cubic perovskite MgAgF<sub>3</sub> | HSE06@PBE | calculated E<sub>g</sub> (direct) 4.716 eV
zinc-blende ZnS (space group F-43m), +3% biaxial strain in the (001) plane | DFT-PBEsol | ρ 4.124 g cm⁻³ | average nearest-neighbor distance 2.338 angstrom | shortest S–X distance (X in the first shell) 2.338 angstrom | d<sub>max</sub> from S to its first coordination shell 2.338 angstrom | relative change in the (001) interplanar spacing -3.705 % [experiment: unstrained ZnS (zinc blende, F-43m): density 4.1 g/cm³ (average for mineral)]
Ta<sub>3</sub>CN<sub>2</sub> (space group C2/m) | PET-OMAD-S (machine-learned potential) | volume per atom 11 Å³/atom
Ge<sub>2</sub>NbAsTe<sub>5</sub> (space group P3m1) | SevenNet-0 (machine-learned potential) (remark: doubtful: it includes the strain energy of another functional's geometry) | E<sub>f</sub> -0.1 eV atom⁻¹
Cu3Zn (space group Pm-3m) | DFT-PBE (remark: doubtful) | density of electronic states g(E) within roughly 0.2 eV on either side of the Fermi level 0.289 states/eV per atom
ordered SnGe<sub>0.5</sub>Si<sub>0.5</sub>O<sub>3</sub> (space group R3) | DFT-PBE | m<sub>e</sub>* 0.88 m0
BaHfO2F2 (space group R3m) | DFT-PBE | ρ 7.167 g cm⁻³ | length of lattice vector a 3.881 angstrom
ordered GaTe<sub>0.5</sub>Se<sub>0.5</sub> (space group P-6m2), at 1 GPa | PBE+D3(BJ) | length of lattice vector a 3.911 angstrom | unit-cell edge length c 15.80 angstrom | ρ 5.489 g cm⁻³ | average nearest-neighbor distance 2.500 angstrom | shortest Ga–X distance (X in the first shell) 2.417 angstrom | d<sub>max</sub> from Ga to its first coordination shell 2.630 angstrom
SnHgS<sub>3</sub> (space group R-3) | PBE+D3 | m<sub>e</sub>* 0.08 m0
MoTaSe<sub>4</sub> (space group P-6m2) | r²SCAN+rVV10 | density of electronic states g(E) within roughly 0.2 eV on either side of the Fermi level 0.404 states/eV per atom
rock-salt TiN (space group Fm-3m) | PW91 | volume per atom 10 Å³/atom [experiment: volume 9.49 Å³/atom (diffraction)]
tetragonal VLaO<sub>4</sub> (space group I4<sub>1</sub>/amd), +2% biaxial strain in the (100) plane | DFT-PBE | unit-cell edge length c 6.697 angstrom | ρ 4.404 g cm⁻³ | average nearest-neighbor distance 1.855 angstrom | shortest V–X distance (X in the first shell) 1.731 angstrom | d<sub>max</sub> from V to its first coordination shell 1.738 angstrom | relative change in the (100) interplanar spacing -1.186 % [experiment: unstrained VLaO4 (I41/amd): a = 7.457, c = 6.548 Å (powder)]
petedunnite (ZnCaSi<sub>2</sub>O<sub>6</sub>) (space group C2/c) | DFT-PBEsol | length of lattice vector a 9.836 angstrom | length of lattice vector b 8.938 angstrom | unit-cell edge length c 5.263 angstrom | ρ 3.846 g cm⁻³ | average nearest-neighbor distance 1.738 angstrom | lattice parameter β (conventional cell) 105.9 ° [experiment: a = 9.796, b = 8.978, c = 5.251 Å (X-ray diffraction, on the paper's own axes)]
antifluorite Na2Se (space group Fm-3m), +1% biaxial strain in the (110) plane | GW (G0W0@PBE) | calculated band gap E<sub>g</sub> 3.5 eV
ordered RbAuI<sub>2.5</sub>Cl<sub>0.5</sub> (space group Cm), -1% biaxial strain in the (100) plane | DFT-r2SCAN | calculated band gap E<sub>g</sub> 0.6 eV
Pt<sub>2</sub>Fe<sub>9</sub>Ge (space group Cmmm), -1% uniaxial strain along [100] | DFT-PBE | density of electronic states g(E) within roughly 0.4 eV on either side of the Fermi level 0.967 states/eV per atom | spin polarization near the Fermi level -39.42 % | maximum local spin moment 2.645 μB | strain energy 0.695 meV per atom | uniaxial normal stress (compression negative) -1.780 GPa
VPbO<sub>3</sub> (space group P4mm), spins alternating (100) planes | PBE+D3(BJ) | maximum local spin moment 0.908 μB
Sn<sub>2</sub>Mn<sub>3</sub>Zr<sub>3</sub> (space group P-6m2), on the lattice of Ti3Mn3Sn2 | revTPSS | density of electronic states g(E) within roughly 0.2 eV on either side of the Fermi level 1.015 states/eV per atom | spin polarization near the Fermi level -14.06 % | maximum local spin moment 2.608 μB
monoclinic ZrGeSiN4 (space group Pm, No. 6) | DFT-PBE | volume per atom 13 Å³/atom
ScLaB<sub>2</sub>S<sub>6</sub> (space group R-3) | DFT-r2SCAN | m<sub>e</sub>* 1.06 m0
TiBaO<sub>3</sub> (space group Amm2), +1% uniaxial strain along [010] | AM05 | calculated band gap E<sub>g</sub> 2.3 eV [experiment: unstrained TiBaO3 (P4mm): band gap 3.4 eV (bulk)]
WS<sub>2</sub> (space group P6<sub>3</sub>/mmc) | PBE0@PBE | calculated E<sub>g</sub> (direct) 2.995 eV [experiment: smallest direct gap 1.97 eV (spectroscopic ellipsometry)]
Mo<sub>2</sub>HfN<sub>3</sub> (space group C2/m), +0.8% biaxial strain in the (010) plane | DFT-PBEsol | density of electronic states g(E) within roughly 0.4 eV on either side of the Fermi level 0.352 states/eV per atom | strain energy 2.910 meV per atom | average in-plane stress (σ<sub>xx</sub> + σ<sub>yy</sub>)/2 (tensile > 0) 5.363 GPa
AgNaO (space group I4/mmm), started as I4/mmm | PBE0@PBE | calculated band gap E<sub>g</sub> 3.1 eV